{"compound": "monoclinic MgSbTe2I", "space_group": "C2/m, #12", "method": "DD-r2SCANH", "computed E_g [eV]": 1.85}
{"compound": "rhombohedral YScIn2N4", "space_group": "R3m, #160", "system": "+3% biaxial strain in the (0001) plane", "method": "DFT (PBEsol)", "volume per atom [A^3/atom]": 13.2}
{"compound": "monoclinic BaIn2O4", "space_group": "P21/m, #11", "system": "+0.8% biaxial strain in the (100) plane", "method": "HSE06 hybrid DFT", "computed lowest direct bandgap [eV]": 3.716, "experiment": "unstrained BaIn2O4 (monoclinic, P21/c): band gap 2.8 eV (powder, diffuse reflectance)"}
{"compound": "rhombohedral ordered GaP0.2As0.8", "space_group": "R-3m, #166", "method": "r2SCAN+D3(BJ)", "remark": "doubtful", "electronic DOS in a window of about ±0.2 eV centered on the Fermi energy [states/eV per atom]": 0.511}
{"compound": "Cs2HfO3", "space_group": "P21/c", "method": "DFT-LDA", "computed E_g [eV]": 2.92}
{"compound": "orthorhombic PtCo3Al", "space_group": "Imm2, #44", "system": "on the lattice of PtCu3Al", "method": "DFT (PBEsol)", "electronic DOS in a window of about ±0.2 eV centered on the Fermi energy [states/eV per atom]": 0.934, "spin polarization P close to the Fermi level [%]": -59.74, "shear modulus (VRH average) [GPa]": 70.97, "Hill Young's modulus E_H [GPa]": 186.0, "maximum local spin moment [μ_B]": 1.751, "VRH Poisson's ratio": 0.310}
{"compound": "rhombohedral Sr2La2NiW2O12", "space_group": "R-3m, #166", "method": "r2SCAN meta-GGA", "formation energy [eV per atom]": -2.94}
{"compound": "anatase (TiO2)", "system": "+3.38% shear strain between [001] and [100]", "method": "GLLB-SC", "conduction-band effective mass [m_e]": 0.81, "experiment": "unstrained TiO2 (anatase, I41/amd): electron mass 1 m_e (approximate)"}
{"compound": "R-Nb2O5", "system": "+1.5% biaxial strain in the (100) plane, other dimensions held", "method": "DD-r2SCANH", "computed lowest direct bandgap [eV]": 5.378, "experiment": "unstrained Nb2O5 (orthorhombic, Pbam): band gap 3.5 eV"}
{"compound": "cubic TiCo", "space_group": "Pm-3m, #221", "system": "-3.6% uniaxial strain along [111], other dimensions held", "method": "BEEF-vdW", "applied uniaxial stress (σ > 0 for tension) [GPa]": -10.25}
{"compound": "CuGaTeS", "space_group": "Cc", "system": "+1% biaxial strain in the (001) plane", "method": "B3PW91", "computed lowest direct bandgap [eV]": 1.866}
{"compound": "rhombohedral Cd2Zn5S4Se3", "space_group": "R3m, #160", "method": "PET-OMat-S (machine-learned potential)", "formation energy [eV per atom]": -0.70}
{"compound": "monoclinic YScN2", "space_group": "C2, #5", "method": "SCAN", "remark": "doubtful: it includes the strain energy of another functional's geometry", "formation energy [eV per atom]": -2.07}
{"compound": "CoCu3", "space_group": "Pmmn", "method": "DFT (PBEsol)", "remark": "not the ground state", "net spin moment [μB per atom]": 0.38}
{"compound": "monoclinic TaNb5C3Te6", "space_group": "Cm, #8", "method": "BEEF-vdW", "volume per atom [A^3/atom]": 20.9}
{"compound": "Zn3Ga3Si2TaO14", "space_group": "P321", "system": "on the lattice of Zn3Al3Si2TaO14", "method": "DFT (PBEsol)", "conduction-band effective mass [m_e]": 0.34}
{"compound": "tetragonal TiTaO4", "space_group": "I-4m2, #119", "method": "CHGNet 0.3.0 (machine-learned potential)", "incompressibility [GPa]": 114}
{"compound": "YPt2Al", "space_group": "P63/mmc", "method": "r2SCAN meta-GGA", "electronic DOS in a window of about ±0.2 eV centered on the Fermi energy [states/eV per atom]": 0.524, "shear modulus (VRH average) [GPa]": 49.95, "Hill Young's modulus E_H [GPa]": 133.7, "elastic stiffness constant C11 [GPa]": 213.0, "elastic stiffness constant C12 [GPa]": 130.8, "elastic stiffness constant C13 [GPa]": 95.08}
{"compound": "monoclinic C3Br3N3", "space_group": "C2/c, #15", "method": "HSE06+D3(BJ)", "computed E_g [eV]": 4.81}
{"compound": "tetragonal Ba2Pt2Pd2P3", "space_group": "I-4m2, #119", "method": "TASK", "computed E_g [eV]": 0.00}
{"compound": "tetragonal BaSrZrTaO6", "space_group": "P4/nmm, #129", "system": "+0.75% shear strain between [001] and [110]", "method": "r2SCAN+SOC", "electronic DOS in a window of about ±0.4 eV centered on the Fermi energy [states/eV per atom]": 0.198}
{"compound": "ZrSnTe4", "space_group": "Cmc21", "method": "PET-OMat-S+D3(BJ) (machine-learned potential)", "remark": "without LO-TO splitting", "ω_max(Γ) [cm⁻¹]": 218}
{"compound": "tetragonal Ca3Ag2Ga", "space_group": "P4/mmm, #123", "system": "+1% biaxial strain in the (100) plane", "method": "r2SCAN meta-GGA", "volume per atom [A^3/atom]": 25.1}
{"compound": "La2S2Te", "space_group": "Immm", "method": "rSCAN", "remark": "doubtful: it includes the strain energy of another functional's geometry", "formation energy [eV per atom]": -2.27}
{"compound": "Al2SSe2", "space_group": "P-3m1", "method": "rev-vdW-DF2", "volume per atom [A^3/atom]": 20.9}
{"compound": "Ti6CuGa2", "space_group": "P-62m", "method": "r2SCAN+rVV10", "electronic DOS in a window of about ±0.2 eV centered on the Fermi energy [states/eV per atom]": 0.952}
{"compound": "Cd6Co", "space_group": "R-3", "method": "r2SCAN meta-GGA", "remark": "doubtful: the cell isn't fully relaxed", "net spin moment [μB per atom]": 0.24}
{"compound": "triclinic C26H8Br2F14N2O4", "space_group": "P-1, #2", "method": "HSE06+D3(BJ)", "computed E_g [eV]": 2.51}
{"compound": "triclinic C10H6Cl2N2O4", "space_group": "P-1, #2", "system": "+2% biaxial strain in the (001) plane", "method": "rVV10", "volume per atom [A^3/atom]": 11.8, "experiment": "unstrained C10H6Cl2N2O4 (P-1): volume 12.24 Å³/atom (250 K, diffraction)"}
{"compound": "cubic ZnGa2Se4", "space_group": "Fd-3m, #227", "system": "-3% uniaxial strain along [110]", "method": "N12", "strain energy per atom [meV/atom]": 5.205, "applied uniaxial stress (σ > 0 for tension) [GPa]": -2.506}
{"compound": "tetragonal TaMoN", "space_group": "P4/nmm, #129", "method": "optB88-vdW", "electronic DOS in a window of about ±0.2 eV centered on the Fermi energy [states/eV per atom]": 0.273}
{"compound": "PbNb6O16", "space_group": "Amm2", "method": "HSE06 hybrid DFT", "formation energy [eV per atom]": -2.61}